hybrid DFT (HSE06) gives monoclinic K2SnSe2S [C2/m] a computed Eg^dir of 2.88 eV and a computed SOC-corrected band gap of 2.82 eV.

DFT (r2SCAN) predicts that YScO2(O2) [P21/m] has a computed Eg^dir of 4.20 eV.

hybrid DFT (HSE06) gives rhombohedral Mg3Ga2Te4O18 [R32] a computed Eg^dir of 3.92 eV and a computed SOC-corrected band gap of 3.89 eV.

hybrid DFT (HSE06) predicts that orthorhombic Te2SO7 [Pmn2_1] has a computed Eg^dir of 5.01 eV and a computed SOC-corrected band gap of 4.77 eV.

DFT (r2SCAN) gives monoclinic diantimony pentoxide [C2/c] (NM calculation) a computed Eg^dir of 1.41 eV.

DFT (r2SCAN) predicts that orthorhombic ThSiC2 [Cmce] has a computed Eg^dir of 0.42 eV.

hybrid DFT (HSE06) predicts that Tm2ZrS5 [Pnma] (remark: 4f levels left out) has a computed Eg^dir of 2.08 eV and a computed SOC-corrected band gap of 2.05 eV.

hybrid DFT (HSE06) gives triclinic Mg2SnSiP4 [P1] a computed Eg^dir of 2.43 eV and a computed SOC-corrected band gap of 2.32 eV.

hybrid DFT (HSE06) gives orthorhombic CdZn2BeS4 [Pmn2_1] a computed Eg^dir of 3.55 eV.

DFT (r2SCAN) gives orthorhombic barium pyroborate [Pbcn] a computed Eg^dir of 5.00 eV.

hybrid DFT (HSE06) predicts that wurtzite beryllium selenide has a computed Eg^dir of 4.98 eV, a computed SOC-corrected band gap of 3.95 eV, a density of 4.27 g cm⁻³ and an energy above the convex hull of competing phases of 7 meV/atom. In the lab, BeSe (F-43m) shows a band gap of 4.0 eV. In the lab, BeSe (sphalerite, F-43m) shows a density of 4.315 g/cm³. In the lab, BeSe (zincblende, F-43m) shows a smallest direct gap of 5.5 eV (direct gap at zone centre).

hybrid DFT (HSE06) gives Ta2O5 [Pmmn] a computed Eg^dir of 4.40 eV and a computed SOC-corrected band gap of 3.76 eV. Measurements on Ta2O5 (Amm2) find a band gap of 4.0 eV (powder, diffuse reflectance). Measurements on Ta2O5 (phase not stated) find a band gap of 3.9 eV.